Simulation summary

BrCuHgS [Pmma, no. 51] by r2SCAN+D4 → mean atomic volume 24 A^3/atom [experimental value: volume 23.77 Å³/atom (diffraction)]
BaFe2O4 [Cmc21, no. 36] by r2SCAN → mean atomic volume 15 A^3/atom [experimental value: volume 15.47 Å³/atom (diffraction)]
AgO3Ra2 [P-1, no. 2] by r2SCAN → mean atomic volume 20 A^3/atom
Cs2KAlAs2 [Immm] by r2SCAN+rVV10 → mean atomic volume 40 A^3/atom
ilmenite CoMnO3 by r2SCAN+rVV10 → mean atomic volume 9 A^3/atom
Bi3Al2Te3I2Br7 [Cm], no spin by r2SCAN+D4 → mean atomic volume 37 A^3/atom
rock-salt LaAs [Fm-3m] by BEEF-vdW → mean atomic volume 30 A^3/atom [experimental value: volume 28.72 Å³/atom (diffraction)]
CF6Sc4 [P-43m, no. 215] by r2SCAN → mean atomic volume 13 A^3/atom
AlEu2InS5 [Cm, no. 8] by r2SCAN+rVV10 → mean atomic volume 24 A^3/atom
PuGa2Al2 [I4/mmm] by PBE → mean atomic volume 19 A^3/atom
Cl6Cu3Mo [P31m, no. 157] by r2SCAN+rVV10 → mean atomic volume 21 A^3/atom
NbV2Co3 [R3m] by LDA → mean atomic volume 12 A^3/atom
BiO3Rb [Pmmm, no. 47] by r2SCAN+rVV10 → mean atomic volume 16 A^3/atom
BrI3PdRb2 [Amm2, no. 38] by r2SCAN+rVV10 → mean atomic volume 42 A^3/atom
AgAs2O6 [C2/m, no. 12] by r2SCAN → mean atomic volume 11 A^3/atom
Cr2O6U [P-31m, no. 162] by r2SCAN+U → mean atomic volume 11 A^3/atom [experimental value: volume 11.07 Å³/atom (diffraction)]
As2CaIr2Na [P21, no. 4], without spin polarization by r2SCAN → mean atomic volume 21 A^3/atom
Gd2SiO4Te [Pbcm] by r2SCAN → mean atomic volume 15 A^3/atom [experimental value: volume 15.05 Å³/atom (153 K, diffraction)]
Br4CoIrSe2 [Fdd2, no. 43] by r2SCAN+rVV10 → mean atomic volume 24 A^3/atom
AgTeTl [P4/nmm, no. 129] by r2SCAN → mean atomic volume 30 A^3/atom [experimental value: AgTeTl (Pnma): volume 27.63 Å³/atom (diffraction)]
TiNbVMo [F-43m] by PBE → mean atomic volume 16 A^3/atom
BCu2S4Y [I-42m, no. 121] by HSE06 → mean atomic volume 16 A^3/atom
LaNi3Al5 [P4mm] by PBE → mean atomic volume 16 A^3/atom
CrCsFO3 [Cc, no. 9] by r2SCAN → mean atomic volume 20 A^3/atom
Cs2O10Sc2Sn3 [C2/m, no. 12], without spin polarization by r2SCAN → mean atomic volume 15 A^3/atom
Au3K2Lu5O10 [R-3m, no. 166] by r2SCAN+rVV10 → mean atomic volume 15 A^3/atom
Al8Fe4Ni [I-42m, no. 121] by r2SCAN → mean atomic volume 13 A^3/atom
H6LaNi2Rh3 [P3m1, no. 156] by r2SCAN → mean atomic volume 9 A^3/atom
Ce2HfO6Yb [P21/c, no. 14] by r2SCAN+U → mean atomic volume 14 A^3/atom
Cs2AgSbBr6 double perovskite [Fm-3m] by HSEsol → mean atomic volume 34 A^3/atom
CrSeBr [I41md] by PBE → mean atomic volume 24 A^3/atom
Li5Fe3O8 [P1] by r2SCAN+U → mean atomic volume 9 A^3/atom